Computed values

Compound & Space group & Case & Functional & Result & observed \\
\hline
CO2 & P4_2/mnm, #136 & at 4 GPa & SevenNet-0+D3(BJ) (machine-learned potential) & volume 11.2 Å³/atom & CO2 (Pa-3) at ambient pressure: volume = 14.82 Å³/atom (150 K, diffraction) \\
In2ZrI6 & R-3 & - & DSH & calculated smallest direct gap 2.318 eV & - \\